Simulation summary

We ran Boltzmann equation in r2SCAN on 2H-CuInO2 (P63/mmc) (temperature: 300) and found that its r²SCAN-calculated mean κ_ph at room temperature is 29.7 W m⁻¹ K⁻¹.
When K2NaSbSe4 (I-42m) is calculated with DD-r2SCANH with spin-orbit coupling, the theoretical band gap is 2.87 eV.
When LiPtSb (F-43m) (wavelength: 633, thickness: 10) is calculated with GGA-PBEsol, the C*_ab is 36, the solar absorptance α_s (flat surface) is 26 %, the T_vis (daylight, 10 nm thick film) is 63 %, the bandwidth of hyperbolic dispersion is 0.00 eV, the reflectivity difference ΔR between polarisations at λ = 633 nm is 0 points and the average C_abs/V of a small sphere in water (λ = 400–700 nm) is 43.8 μm² per μm³.
We ran r²SCAN on hexagonal Ni3N (element: Ni) and found that its average screening contribution to the Ni 2p3/2 shift is -0.27 eV.
When Fe2RhPd (I4/mmm) is calculated with r²SCAN, the ρ is 9.81 g/cc, the energy relative to competing phases is 82 meV atom⁻¹, the cohesive energy per atom is 4.83 eV per atom and the DOS(E_F) is 0.79 per eV per atom.
When MgIn3 (Pm-3m) is calculated with GGA-PBEsol, the logarithmic average phonon frequency ω_log is 7.8 meV, the London magnetic penetration depth of the defect-free crystal is 28 nm, the ξ_clean is 1204 nm, the superconducting gap anisotropy on the Fermi surface is 42 % and the λ⟨ω²⟩ is 62 meV².
We ran LDA on LiAlCl4 (Cmcm) and found that its TDDFT absorption depth at 30.4 nm is 417.6 nm, its TDDFT absorption depth at 58.4 nm is 12.1 nm, its R(30.4 nm) from TDDFT is 0.29 %, its R(58.4 nm) from TDDFT is 8.2 % and its α⁻¹(30.4 nm)/α⁻¹(58.4 nm) is 34.5.
When Ba5Nb8O18 (P4/mmm) (pH: 7) is calculated with a Pourbaix diagram (r2SCAN, with tabulated energies of ions and oxides), the ΔG_pbx (pH 7, 1.23 V) is 0.85 eV per atom, the atomic fraction lost to dissolution or gas evolution at pH 7 and 1.23 V (excluding O and H) is 38 % and the volume of O-bearing solid corrosion products normalized to the volume of material consumed (pH 7, 1.23 V) is 0.8.
When CoSnF6 (R-3) is calculated with r2SCAN+U, the E_f is -2.61 eV per atom.
When MgS2 (Pnnm) is calculated with HSE, the theoretical direct gap E_g^dir is 3.04 eV.
When SrPb(CO3)2 (Cm) is calculated with at 0 K, r2SCAN, the maximum clamped Pockels coefficient r^S is 6.56 pm/V, the max. n³r^S is 41.6 pm/V and the maximum clamped electro-optic figure of merit n³r/ε (ε along the field) is 2.24 pm/V.
When Ta3VBC3 (Cmcm) is calculated with PBEsol, from the Fermi surface, the ⟨ħω_p⟩ is 4.75 eV.
We ran r2SCAN+rVV10 on LiScO2 (I41/amd) and found that its net magnetization is 0.00 μ_B/atom.
We ran GGA-PBEsol on Th2IrGe2 (C2/m) and found that its net magnetization is 0.00 μ_B/atom.
We ran r²SCAN on Tl3BO3 (P63/m) and found that its E_f is -1.45 eV per atom.
We ran r²SCAN on Rb3TlF4 (Pm-3m) and found that its theoretical band gap is 4.29 eV.